{"formula": "MoO3-II", "case": "under uniaxial strain of +0.75% in the [001] direction", "experimental value": "MoO3 (P21/m): a = 3.954, b = 3.687, c = 7.095 Å (on the paper's own axes); unstrained MoO3 (Pnma): density = 4.7 g/cm³ (given as relative density)", "xc": "r²SCAN+rVV10", "lattice parameter along the a axis [angstrom]": 3.903, "lattice constant b [angstrom]": 3.674, "lattice constant c [angstrom]": 7.129, "density [g/cm³]": 4.811, "avg. NN distance rNN [angstrom]": 1.755, "min. O–1NN distance [angstrom]": 1.669}
{"formula": "Cs2SnCd2Te4", "sg": "C2/m", "xc": "HSE", "calculated Eg (direct) [eV]": 1.822, "hole effective mass (harmonic mean over directions) [mₑ]": 0.794, "isotropic shear modulus μ (Hill approximation) [GPa]": 11.28, "E_Hill [GPa]": 28.33, "ν (Hill average)": 0.256, "vL (polycrystal) [km s⁻¹]": 2.547}
{"formula": "wurtzite AlN", "experimental value": "volume = 10.43 Å³/atom (diffraction)", "xc": "r²SCANh", "atomic volume [Å^3/atom]": 10.3}
{"formula": "BaLaZn2In2", "sg": "P-3m1", "xc": "GGA-PBEsol", "incompressibility [GPa]": 44}
{"formula": "Sn2Pb2SSe3", "sg": "R3m", "xc": "HSEsol", "remark": "doubtful: the gap is so narrow that the bands may be crossed or inverted", "calculated Eg [eV]": 0.07}
{"formula": "Pb3Sn2S4Se", "sg": "R3m", "xc": "r²SCAN", "remark": "doubtful: the cell's symmetry or starting geometry may have kept it from a lower structure", "calculated Eg (direct) [eV]": 0.195}
{"formula": "Mg4ZnCd3Ga4", "sg": "P-43m", "xc": "r²SCAN", "remark": "without LO-TO splitting", "highest phonon wavenumber at q = 0 (without LO–TO splitting) [cm-1]": 242}
{"formula": "LuScTe2BrCl", "sg": "Pmm2", "case": "-3% biaxial strain parallel to (001)", "xc": "HSE06+D3", "calculated Eg [eV]": 1.08}
{"formula": "Ta3Au2", "sg": "I4/mmm", "xc": "GGA-PBEsol", "atomic volume [Å^3/atom]": 17.2}
{"formula": "Ca2C3", "sg": "C2/m", "xc": "r²SCAN", "lattice parameter along the a axis [angstrom]": 5.379, "lattice constant b [angstrom]": 5.281, "lattice constant c [angstrom]": 5.295, "density [g/cm³]": 2.649, "avg. NN distance rNN [angstrom]": 1.803, "conventional unit cell angle β [degrees]": 104.4}
{"formula": "SnPbGe2CSi3", "sg": "Pm", "xc": "SOGGA", "heat of formation [eV/atom]": 0.36}
{"formula": "ordered Sn0.375Si0.125Ge0.5", "sg": "Cm", "case": "under uniaxial strain of +3% in the [001] direction", "xc": "r²SCAN", "remark": "without LO-TO splitting", "highest phonon wavenumber at q = 0 (without LO–TO splitting) [cm-1]": 339}
{"formula": "SrCaPtCu", "sg": "F-43m", "xc": "HSE", "electronic DOS in a window of about ±0.2 eV centered on the Fermi energy [states/eV per atom]": 0.423, "average electron speed at the Fermi level [10⁵ m/s]": 6.938}
{"formula": "ordered Ge0.5Sn0.5", "sg": "P-6m2", "xc": "PET-OMat-S (machine-learned potential)", "atomic volume [Å^3/atom]": 30.0}
{"formula": "RuIr2CuAl4", "sg": "P4mm", "xc": "PET-OMat-S (machine-learned potential)", "heat of formation [eV/atom]": -0.73}
{"formula": "Pt4Ta3Nb", "sg": "I4/mmm", "xc": "r²SCAN+D3(BJ)", "electronic DOS in a window of about ±0.2 eV centered on the Fermi energy [states/eV per atom]": 0.511}